DFT results

## TaAg (#123)
DFT (PBEsol) results
volume: 16.9 Å³ per atom

## TiRu<sub>5</sub>Al<sub>4</sub> (#123), at p = 2.5 GPa
r2SCAN meta-GGA results
volume: 13.4 Å³ per atom

## NaCaSb (#216)
PBEsol+D3 results
volume: 31.8 Å³ per atom

## Ni2In-type strontium difluoride (#194)
r²SCAN-L results
volume: 14.0 Å³ per atom
measured: SrF2 (Fm-3m): volume 16.26 Å³/atom (diffraction)

## TiNbMo<sub>2</sub>O<sub>6</sub> (#146), at p = 5 GPa
DFT (PBEsol) results
remark: doubtful
volume: 10.4 Å³ per atom

## SrSi2-type barium silicide
PET-OMat-S (machine-learned potential) results
volume: 25.9 Å³ per atom
measured: BaSi2 (P-3m1): volume 25.20 Å³/atom (diffraction)

## In<sub>5</sub>PAs<sub>4</sub> (#166)
GFN1-xTB (tight binding) results
volume: 19.5 Å³ per atom

## TiW<sub>7</sub> (#123)
DFT (PBEsol) results
volume: 15.6 Å³ per atom

## CuAlF6 (P-3), -2.4% biaxial strain in the (0001) plane
MACE-MPA-0+D3(BJ) (machine-learned potential) results
volume: 11.1 Å³ per atom

## Pb5Si4C3 (Pm), at 0.5 GPa
PET-OMat-S (machine-learned potential) results
volume: 23.8 Å³ per atom

## niobium monoarsenide (#109), uniaxial strain ∥ [110]: -2.25%
DFT (PBEsol) results
volume: 17.0 Å³ per atom
measured: unstrained NbAs (I41md): volume 17.39 Å³/atom (diffraction)

## Ta3TiC2Ge2 (P3m1)
HSE06 hybrid DFT results
volume: 13.8 Å³ per atom

## Ti<sub>2</sub>Cd<sub>3</sub> (#43)
DFT (PBEsol) results
volume: 18.7 Å³ per atom

## Al<sub>8</sub>As<sub>7</sub>Sb (#146)
DFT (PBEsol) results
volume: 21.6 Å³ per atom

## Au<sub>6</sub>Al (#148)
r2SCAN meta-GGA results
volume: 17.4 Å³ per atom

## 1T-niobium(IV) selenide (#164), uniaxial strain ∥ [11-20]: +1.2%
r²SCAN+rVV10 results
volume: 22.2 Å³ per atom
measured: unstrained NbSe2 (P-6m2): volume 21.56 Å³/atom (diffraction)

## Ag<sub>2</sub>CdGeSe<sub>3</sub>Te (#8), uniaxial strain ∥ [100]: -0.5%
MACE-MPA-0+D3(BJ) (machine-learned potential) results
volume: 27.4 Å³ per atom

## orthorhombic vanadia (#59)
r²SCAN+D3(BJ) results
remark: doubtful: it relaxed to a cell whose proportions differ from the given one's by over 8%
volume: 12.3 Å³ per atom
measured: volume 12.91 Å³/atom (diffraction)

## Pb<sub>4</sub>CaTe<sub>5</sub> (#166)
SevenNet-l3i5 (machine-learned potential) results
volume: 35.2 Å³ per atom

## Ge5Si3C6 (Cm)
DFT (PBEsol) results
volume: 12.8 Å³ per atom

## LuTaSe4 (P2/c)
r2SCAN meta-GGA results
volume: 24.5 Å³ per atom

## C4S6 (P21/c)
r²SCAN+D3(BJ) results
volume: 19.1 Å³ per atom
measured: volume 19.62 Å³/atom (293 K, diffraction)

## Ta4CrC4 (I4/m)
r2SCAN meta-GGA results
remark: doubtful: a missing or small moment may come from starting with too little spin, or none
volume: 11.6 Å³ per atom

## YbFe<sub>2</sub>Ge<sub>2</sub> (#139), moments aligned ferromagnetically
r²SCAN-L results
remark: doubtful
volume: 16.2 Å³ per atom